DFT results

Task: estimate the HSE06@PBE result for the (11-20) surface of Cd2SeTe (space group P3m1) (9.1 Å film).
Answer: calculated band-gap energy 2.10 eV

Task: estimate the DFT-PBE result for the (010) surface of monoclinic ZrO2 (space group P21/c) (10.5 Å film).
Answer: calculated band-gap energy 1.99 eV
As measured, bulk ZrO2 (P21/c) has a band gap of 5.5 eV.

Task: estimate the DFT-PBE result for trigonal ordered Hg₀.₅Zn₀.₅Se (space group P3m1, No. 156).
Answer: calculated band-gap energy 0.00 eV

Q: What does DFT-HSE06 give for a (010) slab of orthorhombic ordered Ta₀.₅Nb₀.₅Bi (space group Imm2, No. 44) (t_film = 7.8 Å) (remark: doubtful: the step to a band edge, which was taken from another method's bands, may not hold here)?
A: The calculated band-gap energy is 0.00 eV.

Q: What does HSE03 give for a 2D form of ordered Mg₀.₅Zn₀.₅Br₂?
A: The calculated band-gap energy is 4.70 eV.

Task: estimate the DFT-PBE result for the (11-20) surface of Ga4AlSb5 (space group R3m) (4.4 Å film).
Answer: calculated band-gap energy 1.01 eV
Experiment gives Al0.2Ga0.8Sb (alloy, F-43m) a band gap of 0.94 eV (300 K, cast ingot, p-type 8.6e17 to 2.8e18 cm-3, optical).

Task: estimate the PBE+D4 result for CdMg2Zn2O5 (space group Cm).
Answer: calculated band-gap energy 1.13 eV

Task: estimate the HSE06@PBE result for a (10-10) slab of wurtzite GaN (space group P6₃mc, No. 186) (t_film = 11.0 Å).
Answer: calculated band-gap energy 2.85 eV
Experiment gives bulk GaN (wurtzite, P63mc) a band gap of 3.45 eV (298 K).

Q: What does HSE06@PBE give for trigonal ordered AlAs₀.₁₂₅P₀.₈₇₅ (space group P3m1, No. 156)?
A: The calculated band-gap energy is 2.54 eV.

Q: What does DFT-r2SCAN give for the (001) surface of α-Sr2VO4 (space group I4/mmm) (6.3 Å film)?
A: The calculated band-gap energy is 0.00 eV.
In experiments on Sr2VO4 (I4/mmm), the band gap is 0.2 eV (film, optical conductivity).

Q: What does DFT-HSE06 give for a (001) slab of orthorhombic CaMgSi (space group Pnma, No. 62) (t_film = 4.1 Å)?
A: The calculated band-gap energy is 0.76 eV.
In the lab, bulk CaMgSi (Pnma) shows a band gap of 0.26 eV (photoemission).

Task: estimate the DFT-PBE result for a (100) slab of tetragonal LaPdGa₃ (space group I-4m2, No. 119) (t_film = 6.3 Å).
Answer: calculated band-gap energy 0.00 eV

Q: What does DFT-r2SCAN give for a (100) slab of tetragonal Na₃VO₄ (space group I-42m, No. 121) (t_film = 5.0 Å)?
A: The calculated band-gap energy is 3.42 eV.

Task: estimate the DFT-PBE result for orthorhombic ordered Hf₀.₂₅Zr₀.₂₅Ti₀.₅O₂ (space group Amm2, No. 38).
Answer: calculated band-gap energy 2.40 eV

Task: estimate the WC result for a (100)-cut slab of InSb (thickness ≈ 14 Å, Bi substituted for the outermost Sb).
Answer: calculated band-gap energy 0.00 eV

Q: What does HSE06@PBE give for the (010) surface of Ga2AlAs3 (space group Imm2) (6.0 Å film)?
A: The calculated band-gap energy is 0.82 eV.

Task: estimate the DFT-PBEsol result for the (0001) surface of HfSn2 (space group P6222) (12.8 Å film).
Answer: calculated band-gap energy 0.00 eV

Q: What does HSE06@PBE give for triclinic HfSnGe₂O₈ (space group P-1, No. 2)?
A: The calculated band-gap energy is 4.06 eV.

Task: estimate the WC result for In4Ga2As3P3 (space group P1) (remark: doubtful: the gap is so narrow that the bands may be crossed or inverted).
Answer: calculated band-gap energy 0.13 eV

Task: estimate the DFT-PBE result for a (100) slab of orthorhombic ordered In₀.₈Al₀.₂Sb (space group Imm2, No. 44) (t_film = 9.1 Å).
Answer: calculated band-gap energy 0.81 eV

Task: estimate the HSE06@PBE result for a 2D form of monoclinic Sn₂GeSe₆ (space group C2/m, No. 12) (1L).
Answer: calculated band-gap energy 1.00 eV

Task: estimate the LDA (VWN) result for hexagonal TiCo₆Si₆ (space group P6/mmm, No. 191).
Answer: calculated band-gap energy 0.00 eV

Q: What does r²SCAN+D4 give for a (101) slab of bct C (space group I4/mmm, No. 139) (H-passivated thin film, t = 8.6 Å)?
A: The calculated band-gap energy is 2.54 eV.
Measurements on bulk C (diamond, Fd-3m) find a band gap of 5.45 eV (298 K).

Task: estimate the DFT-PBE result for a (100) slab of monoclinic ordered Sc₀.₅Al₀.₅N (space group C2/m, No. 12) (t_film = 6.6 Å).
Answer: calculated band-gap energy 1.26 eV

Task: estimate the DFT (LDA) result for the (010) surface of Hf2V2CN3 (space group C2/m) (7.7 Å film).
Answer: calculated band-gap energy 0.00 eV

Task: estimate the r²SCAN+rVV10 result for SiSn (space group P-6m2).
Answer: calculated band-gap energy 0.37 eV

Task: estimate the DFT-PBEsol result for the (100) surface of HfNb3Ti2C6 (space group C2/m) (19.9 Å film).
Answer: calculated band-gap energy 0.00 eV

Task: estimate the HSE06@PBE result for the (001) surface of MgC2 (space group I4/mmm) (14.1 Å film).
Answer: calculated band-gap energy 3.34 eV

Q: What does PBE0 give for hexagonal Cs₃K₃ZnSe₄ (space group P6₃mc, No. 186)?
A: The calculated band-gap energy is 3.12 eV.

Q: What does DFT-PBE give for tetragonal KRbSeBr₆ (space group I-4m2, No. 119)?
A: The calculated band-gap energy is 1.72 eV.

Q: What does DFT-PBEsol give for Ga4TeSeS2 (space group Pm)?
A: The calculated band-gap energy is 1.16 eV.

Task: estimate the DFT-PBE result for the (100) surface of PdAg3 (space group Pnnm) (5.0 Å film).
Answer: calculated band-gap energy 0.00 eV